First-principles data

* NaBiSe2 (sodium bismuth selenide) (Fd-3m), (001) face, 12.1 Å film: DFT (LDA) calculated band-gap energy 1.43 eV
* rock-salt thallous bromide(110) surface (Fm-3m), 9.3 Å film: HSE06@PBE calculated band-gap energy 3.43 eV; vs expt.: bulk TlBr (CsCl type, Pm-3m): band gap = 2.7 eV (approximate)
* scrutinyite-type stannic oxide(100) surface, 9.6 Å film: HSE06@PBE calculated band-gap energy 2.52 eV; vs expt.: SnO2 (Pbcn): band gap = 3.79 eV (film, (100) face, optical transmittance)
* titanium orthosilicate (P2/c): DFT-PBE calculated band-gap energy 2.51 eV
* rhodium aluminide (R-3m): LAK calculated band-gap energy 0.00 eV
* Hf2SnS6 (hafnium tin sulfide), sheet: GLLB-SC calculated band-gap energy 2.15 eV
* 2H-cadmium(II) iodide, sheet, 1 layer: optB88-vdW calculated band-gap energy 2.34 eV; vs expt.: CdI2 (P-3m1): band gap = 3.48 eV (an indirect gap, at 77 K, by optical absorption, on a single crystal)
* B1 magnesia(001) surface, 8.4 Å film: HSE03 calculated band-gap energy 4.69 eV; vs expt.: bulk MgO (rock salt, Fm-3m): band gap = 7.7 eV
* 3R-gallium(II) selenide, sheet, 2 layers: r2SCAN+D3(BJ) calculated band-gap energy 2.08 eV; vs expt.: GaSe (R3m): band gap = 2.3 eV (film, doped, 3 layers, 77 K, Scanning tunnelling spectroscopy)
* zirconium(IV) chloride (P2/c): DFT-HSE06 calculated band-gap energy 4.85 eV
* intermetallic Cd3In(10-10) surface (R-3m), 5.8 Å film: DFT-r2SCAN calculated band-gap energy 0.00 eV
* CaAlAs (P3m1): DFT-PBEsol calculated band-gap energy 0.00 eV
* TiWCN (P3m1): DFT-PBE calculated band-gap energy 0.00 eV
* GeWO5 (Cm): DFT-PBE calculated band-gap energy 2.16 eV
* tetragonal lanthanum dicarbide(110) surface (I4/mmm), 14.0 Å film: DFT-r2SCAN calculated band-gap energy 0.00 eV; vs expt.: bulk LaC2 (I4/mmm): band gap = 0 eV (a metal, no gap)
* NaBaP (sodium barium phosphide) (P-62m), (10-10) face, 20.4 Å film: HSE06@PBE calculated band-gap energy 1.17 eV
* Al3GaSb4 (aluminum gallium antimonide) (P-43m): PBE+D3 calculated band-gap energy 0.53 eV
* wurtzite aluminum nitride: PBEsol+D3(BJ) calculated band-gap energy 4.09 eV; vs expt.: band gap = 6.2 eV (adamantine, 300 K)
* TaPtSi2 (Pmn21): DFT-PBE calculated band-gap energy 0.00 eV
* Na3BiO4 (sodium bismuth oxide) (I-42m), (100) face, 5.2 Å film: DFT-PBE calculated band-gap energy 1.65 eV; vs expt.: bulk Na3BiO4 (monoclinic, P2/c): band gap = 2.61 eV (powder)
* CoPdGe2 (Pmn21), (100) surface, 5.1 Å film: DFT-PBE calculated band-gap energy 0.00 eV
* Al3PAs2(11-20) surface (P3m1), 4.0 Å film: DFT-HSE06 calculated band-gap energy 2.79 eV
* bismuth antimonide(11-20) surface (R3m), 6.6 Å film: TPSS calculated band-gap energy 0.15 eV
* osbornite (titanium mononitride), (110) face, 8.9 Å film: vdW-DF calculated band-gap energy 0.00 eV; vs expt.: bulk TiN (rock-salt (B1), Fm-3m): band gap = 0 eV (a metal, no gap)
* AlInB3N5 (Cm): DFT-PBEsol calculated band-gap energy 1.95 eV
* IrPd2NiSi2 (iridium palladium nickel silicide) (P3m1): DFT-PBE calculated band-gap energy 0.00 eV
* In3PAs2(11-20) surface (P3m1), 4.3 Å film: HSEsol calculated band-gap energy 2.21 eV; vs expt.: bulk In3PAs2 (alloy, F-43m): band gap = 0.7 eV (0 K, transmission edge and photoluminescence)
* SrZnAlSi2 (P3m1), (11-20) surface, 6.2 Å film: DFT-PBE calculated band-gap energy 0.00 eV
* Ta2NbN3 (tantalum niobium nitride), (10-10) film, about 9 Å thick (on the ordered crystal's own axes), with C for the outermost N: DFT-PBEsol calculated band-gap energy 0.00 eV
* Zn5SeTe4 (I-4): DFT-PBEsol calculated band-gap energy 1.20 eV
* Al3P2As(100) surface (Pmn21), 3.9 Å film: DFT (LDA) calculated band-gap energy 2.14 eV
* SrZnNF (P4/nmm): AM05 calculated band-gap energy 1.44 eV